First-principles data

Within r2SCAN+D3(BJ), a neutral Hf vacancy (V_Hf) in trigonal ordered Hf0.5Zr0.5Se1.5Te0.5 (space group #156) (24-atom cell, from the pure elements) is found to have a defect formation enthalpy ΔHf of 5.21 eV.
orthorhombic Cu2GeSe3 (100) (6.0 Å film) was studied in SevenNet-l3i5 (machine-learned potential), where its specific surface energy equals 0.26 J/m².
Within hybrid DFT (HSE06), Cs-site Tl (Tl_Cs) in vacancy-ordered double perovskite Cs2TeCl6 (1 in 8) is found to have a calculated widest gap in the density of states around EF of 3.630 eV and a calculated electronic gap between occupied and empty levels of 3.630 eV. As measured, undoped Cs2TeCl6 (Fm-3m) has an optical gap of 2.51 eV (powder, optical absorption edge).
corundum-type Lu2S3 was studied in MACE-MPA-0 (machine-learned potential), where its volume equals 23.7 Å³/atom.
Within PW91, cubic SrZrO3 (space group #221) is found to have a calculated bandgap of 3.34 eV.
monoclinic ordered TaAs0.75P0.25 (space group #5) was studied in PET-MAD-S 1.6 (machine-learned potential), where its volume equals 16.9 Å³/atom.
CdHgS2 (space group P3m1) was studied in hybrid DFT (HSE06), where its calculated bandgap equals 1.23 eV.
tetragonal NiAgCu2 (100) (space group #119) (7.4 Å film) was studied in DFT (r2SCAN), where its specific surface energy equals 1.56 J/m².
Within PBE+D3(BJ), a two-dimensional (2D) nanosheet of monoclinic ordered Mg0.5Zn0.5Cl2 (space group #12) (2 layers) is found to have an IP of 7.90 eV.
Neutral H at an interstitial site (H_i) in monoclinic Ga3AsSb2 (space group #8) (30-atom cell, from the pure elements) was studied in WC (remark: doubtful: it includes the strain energy of another functional's geometry), where its defect formation enthalpy ΔHf equals 0.82 eV.
Within DFT (PBEsol), tetragonal TiNbRuAl2 (space group #107) is found to have a formation enthalpy of -0.39 eV/atom.
A two-dimensional (2D) nanosheet of trigonal ReSSe (space group #164) (1 layer) was studied in PBE+D3(BJ), where its formation enthalpy equals -0.16 eV/atom.
hexagonal Ge3C (11-20) (space group #187) (5.4 Å film) was studied in DFT (LDA), where its WF equals 4.73 eV.
Cu-site Pd (Pd_Cu) (next to 2 Al, 5 Cu and 5 Ru) in monoclinic Ru3Cu4Al3 (space group #6) (25% Pd) was studied in DFT (PBEsol), where its density of states N(E) averaged over approximately EF ± 0.4 eV equals 0.635 states/eV per atom.
A two-dimensional (2D) nanosheet of Ga3Te2S was studied in revPBE (remark: doubtful: it includes the strain energy of another functional's geometry), where its formation enthalpy equals -0.45 eV/atom.
The (010) surface of Sn2SiGe3 (space group Cm) (4.3 Å film, hydrogen-capped) was studied in DFT (PBEsol), where its IP equals 4.95 eV.
Within DFT (PBE), KBiHf2O6 (space group Amm2) is found to have a calculated bandgap of 3.60 eV.
Al-site Zn (Zn_Al) (next to 1 As and 3 Sb) in trigonal Al6As2PSb3 (space group #157) (1 in 18) was studied in DFT (PBEsol), where its calculated electronic gap between occupied and empty levels equals 0.000 eV.
Within PET-MAD-S 1.6 (machine-learned potential), tetragonal PtPb4 (101) (space group #125) (8.9 Å film) is found to have a specific surface energy of 0.49 J/m².
ZB GaAs was studied in Tersoff (force field), where its volume equals 22.6 Å³/atom. As measured, it has a volume of 22.59 Å³/atom (diffraction).
The (11-20) surface of CuPt-ordered InGaAs2 (space group R3m) (8.4 Å film) was studied in PBE+D3, where its electron affinity equals 4.01 eV.
Within DFT (PBE), Fe2As (space group P4/nmm) is found to have a net magnetic moment μ of 1.06 μ_B/atom.
Within DFT (PBE), the (0001) surface of hcp Ag (space group P63/mmc) (4.8 Å film) is found to have an avg. NN distance rNN of 2.939 Å, a slab thickness between the outermost nuclei of 2.414 Å and a min. internuclear distance of 2.939 Å.
A two-dimensional (2D) nanosheet of rhombohedral ordered InSe0.5S0.5 (space group #160) (4 layers) was studied in PBE+D3(BJ), where its cleaving energy equals 0.30 J/m².
Within DFT (PBE), hexagonal Laves phase TaCr2 (10-10) (12.6 Å film) (remark: doubtful: it includes the strain energy of another functional's geometry) is found to have a specific surface energy of 3.24 J/m².
Cd-site Ag (Ag_Cd) (next to 4 Se) in monoclinic ordered CdSe0.8Te0.2 (space group #8) (1 in 15) was studied in vdW-DF-cx, where its calculated widest gap in the density of states around EF equals 0.543 eV and its calculated electronic gap between occupied and empty levels equals 0.000 eV. When CdSe0.8Te0.2 (alloy, P63mc) is measured, the band gap is 1.56 eV (film, optical absorption).
cubic Mg3Sn (space group #221) was studied in WC, where its density of states N(E) averaged over approximately EF ± 0.2 eV equals 0.403 states/eV per atom and its mean magnitude of the group velocity on the Fermi surface equals 9.508 10⁵ m/s.
A two-dimensional (2D) nanosheet of monoclinic BiInSe3 (space group #11) (1 layer) was studied in PBE0@PBE, where its IP equals 6.33 eV.
Within DFT (PBEsol), tetragonal ZrO2 (100) (space group #137) (10.7 Å film) (remark: doubtful: it includes the strain energy of another functional's geometry) is found to have a specific surface energy of 1.33 J/m². Experimentally, ZrO2 (tetragonal, P42/nmc) has a mean surface energy of 0.9 J/m² (powder, nanostructure, surface enthalpy, nanocrystalline, area from XRD crystallite size, oxide melt solution calorimetry).
Within DFT (PBE), the (11-20) surface of Mg4S2SeTe (space group P3m1) (10.5 Å film) is found to have an IP of 5.65 eV.
Within PET-OMat-S (machine-learned potential), rhombohedral ordered In0.4Al0.6As (space group #160) is found to have a formation enthalpy of -0.35 eV/atom.
orthorhombic Ti6Mo6Al23Ga (space group #44) was studied in DFT (r2SCAN), where its density of states N(E) averaged over approximately EF ± 0.4 eV equals 0.570 states/eV per atom.